[GGA-PBEsol] tetragonal ZrV2Ga4 (space group I4/mmm, tetragonal) (remark: doubtful): phonon-limited in-plane resistivity ρab at 300 K = 36.62 μΩ·cm, phonon-induced electrical resistivity in the c direction at 300 K = 39.70 μΩ·cm, EPC constant λ = 0.135, electron mean free path (EMFP) at 300 K = 11.75 nm
[GGA-PBEsol] Mo3TiC2Ge2 (space group P3m1), on the lattice of Nb3TiC2Ge2: phonon-limited in-plane resistivity ρab at 300 K = 28.92 μΩ·cm, phonon-induced electrical resistivity in the c direction at 300 K = 58.93 μΩ·cm, EPC constant λ = 0.608, electron mean free path (EMFP) at 300 K = 4.124 nm
[r²SCAN] trigonal Ti2Re (space group P-3m1, trigonal): phonon-limited in-plane resistivity ρab at 300 K = 31.87 μΩ·cm, phonon-induced electrical resistivity in the c direction at 300 K = 13.26 μΩ·cm, EPC constant λ = 0.386, electron mean free path (EMFP) at 300 K = 5.886 nm
[GGA-PBEsol] hexagonal ScZn3 (space group P6_3/mmc, hexagonal): phonon-limited in-plane resistivity ρab at 300 K = 23.99 μΩ·cm, phonon-induced electrical resistivity in the c direction at 300 K = 19.26 μΩ·cm, EPC constant λ = 0.379, electron mean free path (EMFP) at 300 K = 6.270 nm
[r²SCAN] tetragonal TaW2Ti2 (space group I4/mmm, tetragonal), in the TaW2Mo2 lattice: phonon-limited in-plane resistivity ρab at 300 K = 39.90 μΩ·cm, phonon-induced electrical resistivity in the c direction at 300 K = 80.43 μΩ·cm, EPC constant λ = 1.583, electron mean free path (EMFP) at 300 K = 1.808 nm
[r²SCAN] Hf3ZrNb2N6 (space group P-6m2): phonon-limited in-plane resistivity ρab at 300 K = 94.01 μΩ·cm, phonon-induced electrical resistivity in the c direction at 300 K = 31.60 μΩ·cm, EPC constant λ = 0.604, electron mean free path (EMFP) at 300 K = 3.079 nm
[GGA-PBEsol] tetragonal PdNiGe (space group P4/nmm, tetragonal): phonon-limited in-plane resistivity ρab at 300 K = 11.60 μΩ·cm, phonon-induced electrical resistivity in the c direction at 300 K = 12.49 μΩ·cm, EPC constant λ = 0.119, electron mean free path (EMFP) at 300 K = 25.29 nm
[r²SCAN] rhombohedral Ru2Pt (space group R32, rhombohedral): phonon-limited in-plane resistivity ρab at 300 K = 26.48 μΩ·cm, phonon-induced electrical resistivity in the c direction at 300 K = 20.03 μΩ·cm, EPC constant λ = 0.611, electron mean free path (EMFP) at 300 K = 3.712 nm
[r²SCAN] Ti2Nb2VN5 (space group P3m1): phonon-limited in-plane resistivity ρab at 300 K = 47.98 μΩ·cm, phonon-induced electrical resistivity in the c direction at 300 K = 349.1 μΩ·cm, EPC constant λ = 0.550, electron mean free path (EMFP) at 300 K = 3.958 nm
[r²SCAN] hexagonal CaPtP (space group P-6m2, hexagonal): phonon-limited in-plane resistivity ρab at 300 K = 16.37 μΩ·cm, phonon-induced electrical resistivity in the c direction at 300 K = 130.7 μΩ·cm, EPC constant λ = 0.598, electron mean free path (EMFP) at 300 K = 5.810 nm
[r²SCAN] TiTa2Ru5Al2 (space group P4/mmm): phonon-limited in-plane resistivity ρab at 300 K = 8.386 μΩ·cm, EPC constant λ = 0.210, electron mean free path (EMFP) at 300 K = 26.09 nm
[GGA-PBEsol] tetragonal MgSr2Al7 (space group P-4m2, tetragonal), in the MgLa2Al7 lattice: phonon-limited in-plane resistivity ρab at 300 K = 13.92 μΩ·cm, phonon-induced electrical resistivity in the c direction at 300 K = 48.02 μΩ·cm, EPC constant λ = 0.240, electron mean free path (EMFP) at 300 K = 14.79 nm
[r²SCAN] rhombohedral Y2Cu3Si (space group R-3m, rhombohedral): phonon-limited in-plane resistivity ρab at 300 K = 47.13 μΩ·cm, phonon-induced electrical resistivity in the c direction at 300 K = 31.02 μΩ·cm, EPC constant λ = 0.556, electron mean free path (EMFP) at 300 K = 3.931 nm
[GGA-PBEsol] V5RuSi2 (space group P-4m2), on the lattice of V5RuGe2: phonon-limited in-plane resistivity ρab at 300 K = 57.34 μΩ·cm, phonon-induced electrical resistivity in the c direction at 300 K = 44.70 μΩ·cm, EPC constant λ = 0.402, electron mean free path (EMFP) at 300 K = 3.380 nm
[r²SCAN] hexagonal Zr4ZnInN2 (space group P-6m2, hexagonal): phonon-limited in-plane resistivity ρab at 300 K = 61.14 μΩ·cm, phonon-induced electrical resistivity in the c direction at 300 K = 130.7 μΩ·cm, EPC constant λ = 0.692, electron mean free path (EMFP) at 300 K = 4.250 nm
[r²SCAN] trigonal NbW3Mo2C3 (space group P3m1, trigonal): phonon-limited in-plane resistivity ρab at 300 K = 18.04 μΩ·cm, phonon-induced electrical resistivity in the c direction at 300 K = 13.81 μΩ·cm, EPC constant λ = 0.459, electron mean free path (EMFP) at 300 K = 6.615 nm
[r²SCAN] trigonal Mg3Pd4Al2 (space group P-3m1, trigonal): phonon-limited in-plane resistivity ρab at 300 K = 7.167 μΩ·cm, phonon-induced electrical resistivity in the c direction at 300 K = 11.87 μΩ·cm, EPC constant λ = 0.342, electron mean free path (EMFP) at 300 K = 13.78 nm
[r²SCAN] rhombohedral Au2Ag2SnSb (space group R3m, rhombohedral): phonon-limited in-plane resistivity ρab at 300 K = 29.38 μΩ·cm, phonon-induced electrical resistivity in the c direction at 300 K = 24.80 μΩ·cm, EPC constant λ = 0.788, electron mean free path (EMFP) at 300 K = 5.359 nm
[r²SCAN] tetragonal Ti2PtPdCu2Al2 (space group P-4m2, tetragonal): phonon-limited in-plane resistivity ρab at 300 K = 75.49 μΩ·cm, phonon-induced electrical resistivity in the c direction at 300 K = 86.11 μΩ·cm, EPC constant λ = 0.426, electron mean free path (EMFP) at 300 K = 3.159 nm
[GGA-PBEsol] tetragonal Li2In (space group I4/mmm, tetragonal): phonon-limited in-plane resistivity ρab at 300 K = 9.107 μΩ·cm, phonon-induced electrical resistivity in the c direction at 300 K = 40.43 μΩ·cm, EPC constant λ = 0.451, electron mean free path (EMFP) at 300 K = 9.868 nm
[r²SCAN] BaPtCu4 (space group P-6m2): phonon-limited in-plane resistivity ρab at 300 K = 24.94 μΩ·cm, phonon-induced electrical resistivity in the c direction at 300 K = 15.18 μΩ·cm, EPC constant λ = 0.251, electron mean free path (EMFP) at 300 K = 11.29 nm
[r²SCAN] trigonal Pt3Au2 (space group P-3m1, trigonal): phonon-limited in-plane resistivity ρab at 300 K = 10.37 μΩ·cm, phonon-induced electrical resistivity in the c direction at 300 K = 13.63 μΩ·cm, EPC constant λ = 0.445, electron mean free path (EMFP) at 300 K = 7.226 nm
[r²SCAN] tetragonal SrCa2Ag (space group P4mm, tetragonal): phonon-limited in-plane resistivity ρab at 300 K = 21.14 μΩ·cm, phonon-induced electrical resistivity in the c direction at 300 K = 17.77 μΩ·cm, EPC constant λ = 0.243, electron mean free path (EMFP) at 300 K = 11.04 nm
[r²SCAN] Zr2Mo2C3 (space group R-3m): phonon-limited in-plane resistivity ρab at 300 K = 42.71 μΩ·cm, phonon-induced electrical resistivity in the c direction at 300 K = 81.76 μΩ·cm, EPC constant λ = 0.713, electron mean free path (EMFP) at 300 K = 3.711 nm
[GGA-PBEsol] tetragonal SrAl (space group I4/mmm, tetragonal), in the BaAl lattice: phonon-limited in-plane resistivity ρab at 300 K = 173.6 μΩ·cm, phonon-induced electrical resistivity in the c direction at 300 K = 82.35 μΩ·cm, EPC constant λ = 1.020, electron mean free path (EMFP) at 300 K = 2.266 nm
[r²SCAN] tetragonal ScPd5Si (space group P4/mmm, tetragonal): phonon-limited in-plane resistivity ρab at 300 K = 6.472 μΩ·cm, phonon-induced electrical resistivity in the c direction at 300 K = 7.593 μΩ·cm, EPC constant λ = 0.084, electron mean free path (EMFP) at 300 K = 40.89 nm
[r²SCAN] face-centered cubic Ir, under biaxial strain of -0.8% in the (111) plane: phonon-limited in-plane resistivity ρab at 300 K = 4.427 μΩ·cm, phonon-induced electrical resistivity in the c direction at 300 K = 4.413 μΩ·cm, EPC constant λ = 0.415, electron mean free path (EMFP) at 300 K = 9.001 nm; vs experimental value: unstrained Ir (Fm-3m): resistivity = 5.3 μΩ cm (298 K, near room temperature), electron–phonon coupling constant = 0.33 (by McMillan's formula, from Tc and Debye temperature with mu* = 0.13); unstrained Ir (fcc, Fm-3m): resistivity = 4.7 μΩ cm
[r²SCAN] tetragonal TiGaAl2 (space group I4/mmm, tetragonal): phonon-limited in-plane resistivity ρab at 300 K = 9.396 μΩ·cm, phonon-induced electrical resistivity in the c direction at 300 K = 11.09 μΩ·cm, EPC constant λ = 0.187, electron mean free path (EMFP) at 300 K = 15.03 nm
[GGA-PBEsol] tetragonal BaMg4GeSi2 (space group P4/mmm, tetragonal) (remark: doubtful): phonon-limited in-plane resistivity ρab at 300 K = 57.97 μΩ·cm, phonon-induced electrical resistivity in the c direction at 300 K = 111.7 μΩ·cm, EPC constant λ = 0.219, electron mean free path (EMFP) at 300 K = 10.47 nm
[GGA-PBEsol] Be5Hf (space group P6/mmm): phonon-limited in-plane resistivity ρab at 300 K = 28.04 μΩ·cm, phonon-induced electrical resistivity in the c direction at 300 K = 29.44 μΩ·cm, EPC constant λ = 0.427, electron mean free path (EMFP) at 300 K = 9.014 nm
[GGA-PBEsol] hexagonal ZrSi2 (space group P6_422, hexagonal), in the TaSi2 lattice: phonon-limited in-plane resistivity ρab at 300 K = 19.43 μΩ·cm, phonon-induced electrical resistivity in the c direction at 300 K = 31.85 μΩ·cm, EPC constant λ = 0.527, electron mean free path (EMFP) at 300 K = 6.344 nm; vs experimental value: unstrained ZrSi2 (Cmcm): resistivity = 35 μΩ cm (295 K), resistivity = 35 μΩ cm
[r²SCAN] hexagonal Mo4ZnGeC2 (space group P-6m2, hexagonal): phonon-limited in-plane resistivity ρab at 300 K = 26.54 μΩ·cm, phonon-induced electrical resistivity in the c direction at 300 K = 259.2 μΩ·cm, EPC constant λ = 0.720, electron mean free path (EMFP) at 300 K = 3.326 nm